Computed values

compound & space group & system & theory & remark & result & experiment \\
\hline
orthorhombic-II ZrO2 & - & - & r²SCAN & without LO-TO splitting & top zone-centre optical mode 691 cm-1 & ZrO2 (monoclinic, P21/c): highest zone-centre phonon 757 cm⁻¹ (highest Raman-active mode, Raman spectroscopy) \\
BaGe2S5 & Fd-3m & - & r2SCAN+rVV10 & - & formation energy -1.0 eV atom⁻¹ & - \\
La2ZnO4 & I4/mmm & - & r²SCAN & - & effective mass of electrons 0.59 m₀ & - \\
Rb2ScInO4 & Pmma, No. 51 & - & HSE06 & - & calculated E_gap 4.3 eV & - \\
CsKV2S6 & P1 & - & HSE06 & - & calculated minimum direct band gap 1.66 eV & - \\
Li25Lu6Ir5 & P4/mmm & - & r²SCAN & - & magnetic moment 0.0 μB/atom & - \\
InGa3Se6 & P1 & gap: HSE06, wavelength: 1550, thickness: 500 & r2SCAN with independent particles and HSE06's gap, at long wavelengths & - & n(0) (IPA) 2.61; IPA birefringence Δn(0) in the static limit 0.021 & - \\
TaTeS & P3m1 & - & r2SCAN+rVV10, from the optical spectrum & - & plasma frequency of the conduction electrons 3.92 eV & - \\
SnO & P2_13, No. 198 & - & optB86b-vdW & - & formation energy -1.3 eV atom⁻¹ & SnO (P4/nmm): formation enthalpy -67.7 kcal/mol (291 K) \\
Y3Ru4Zn2Sn5 & Immm, No. 71 & - & r²SCAN & - & ρ 8.22 g/cm3; atomization energy per atom 4.49 eV atom⁻¹; DOS at the Fermi level 0.668 per eV per atom & - \\
RbTlI3Br & I4mm, No. 107 & - & HSE06 & - & calculated E_gap 2.4 eV & - \\
Dy2O2Te & C2/c, No. 15 & temperature: 300 & Boltzmann equation in r2SCAN & - & mean κ_lat at T = 300 K obtained by solving the phonon Boltzmann equation with r2SCAN force constants 5.29 W/m·K; κ_lat along the lowest-conductivity axis (T = 300 K, r²SCAN) 2.09 W/m·K; r2SCAN anisotropy ratio (max/min) of the lattice thermal conductivity κL at 300 K 3.5; mean phonon Γ/ω (r2SCAN, 300 K) 1.4 %; proportion of κL due to wave-like phonon tunnelling at 300 K (Boltzmann equation, r2SCAN) 4 % & - \\
RbSr(CO3)F & P-6m2, No. 187 & - & r²SCAN & - & V/N 17 A^3/atom & volume 16.65 Å³/atom (293 K, diffraction) \\
AgBi2 & I4/mcm, No. 140 & - & r2SCAN+rVV10 & - & formation energy 0.1 eV atom⁻¹ & - \\
Rb2HfF6 & P-3m1, No. 164 & - & r2SCAN, of the electrons alone & - & refr. index 1.460; birefringence magnitude 0.016 & - \\
cubic PbTiO3 & Pm-3m & - & HSE06 & - & calculated E_gap 2.7 eV & - \\
Sb2Se3 & R3m, No. 160 & - & HSE06 with spin-orbit coupling & - & HSE06+SOC band gap 0.00 eV & Sb2Se3 (Pnma): band gap 1.15 eV \\
BiAlWO6 & P3, No. 143 & - & r2SCAN+D4 & - & ρ 7.70 g/cm3; formation energy with respect to competing phases 37 meV/atom & - \\
ThRh2Ge2 & I4/mmm & - & r²SCAN & - & minimum directional plasma frequency 3.25 eV; ωp (maximum over directions) 4.59 eV; rms Fermi velocity 3.83 10⁵ m/s; product of bulk resistivity and electron mean free path 14.8 10⁻¹⁶ Ω m²; minimum ρλ over the transport axes 11.1 10⁻¹⁶ Ω m²; resistivity × electron MFP, worst axis 17.9 10⁻¹⁶ Ω m² & - \\
Hg3ZrSe2Cl6 & P2_1/c, No. 14 & - & HSE06+D3 & - & calculated E_gap 3.8 eV & - \\
PbC4O4 & C2/m, No. 12 & - & HSE06 & - & calculated E_gap 2.4 eV & - \\
SbSCl & P4/nmm, No. 129 & - & r2SCAN+D4 & - & magnetic moment 0.0 μB/atom & - \\
LaTcSi2 & Cmcm, No. 63 & - & a learned potential, at 300 K with vibrations, on a structure that the potential relaxed and DFT didn't & - & volume at 300 K from a machine-learned potential including vibrational effects 19.36 A^3/atom & - \\
CaSmAlO4 & I4mm & - & r²SCAN & - & formation energy -3.5 eV atom⁻¹ & - \\